r²SCAN+rVV10 run on C18H12ClN2O2Rh (No. 2) finished: cell volume per atom = 11.2 Å3/atom
DFT (r2SCAN) run on Zr4TaGa3 (No. 140) finished: cell volume per atom = 19.3 Å3/atom
DFT (r2SCAN) run on antiperovskite Ca3SbN finished: cell volume per atom = 22.8 Å3/atom [measured: volume = 22.87 Å³/atom (diffraction)]
r²SCAN+rVV10 run on NbI5 (P-1) finished: cell volume per atom = 38.5 Å3/atom [measured: volume = 37.95 Å³/atom (diffraction)]